formula, symmetry, functional, result, measured
In3Sb, P63/mmc, r²SCAN+rVV10, total DOS at the Fermi energy calculated with SOC 0.29 per eV per atom, -
Ta4AlC2S, P-6m2, r²SCAN, Fermi-level density of states 0.25 per eV per atom, -
MnU6, I4/mcm, r²SCAN, ρ_calc 18 g/cm^3, density = 17.8 g/cm³
Y3Ag, Pnma, r²SCAN, net magnetization 0.00 μB/atom, -
Ir3Rh3Ti2, Pmmm, r²SCAN, Fermi-level density of states 0.71 per eV per atom, -
GaZnPt2Ba, I-4m2, r²SCAN, magnitude of C_Q(Zn) 6.18 MHz; highest nuclear quadrupole resonance frequency of zinc 1.85 MHz; principal component of the electric field gradient at the gallium site -1.42 ×10²¹ V/m²; asymmetry parameter of the electric field gradient at Ga 0.00; magnitude of C_Q(Ga) 5.87 MHz; highest nuclear quadrupole resonance frequency of gallium 2.93 MHz, -
Au3Sc, I4/mmm, r²SCAN, nearest-neighbour Au–Au distance 2.92 angstrom; minimum scandium–gold bond distance d_min 2.92 angstrom, -
Au2Cu5Pd, I4/mmm, r²SCAN, absorptive part ε_2 of the interband dielectric function averaged from 800 to 2500 nm 27, -
strontium niobium oxynitride, Ima2, r²SCAN, density of states effective mass for electrons 0.61 m0; conduction band effective density of states N_c at room temperature 1.2e+19 cm⁻³; energy distance from the lowest conduction band to the next 0.41 eV; hole effective mass 1.4 m0; density of states effective mass of holes 4.7 m0; effective valence band density of states (300 K) 2.6e+20 cm⁻³, -
Pb2Pd(SeO3)2Cl2, P21/c, HSE, theoretical band gap 3.02 eV, "band gap = 1.96 eV (powder, diffuse reflectance absorption edge)"
Ga2RbCsCl8, R-3, r²SCAN+rVV10, 5p-projected electron count per Cs site in the occupied bands 6.0; band center ε_5p − E_VBM of occupied Cs states -5.40 eV; 4p-projected electron count per Rb site in the occupied bands 6.0; band center ε_4p − E_VBM of occupied Rb states -8.15 eV; 4s-projected electron count per Ga site in the occupied bands 0.8; band center ε_4s − E_VBM of occupied Ga states -7.25 eV, -
Al2GaPd4La, R-3m, r²SCAN, imaginary part of the dielectric constant due to interband transitions at 0.5 eV 105; imaginary part of the dielectric constant due to interband transitions at 0.75 eV 47; imaginary part of the dielectric constant due to interband transitions at 1 eV 31; imaginary part of the dielectric constant due to interband transitions at 1.25 eV 26; imaginary part of the dielectric constant due to interband transitions at 1.5 eV 17; imaginary part of the dielectric constant due to interband transitions at 2 eV 8.7, -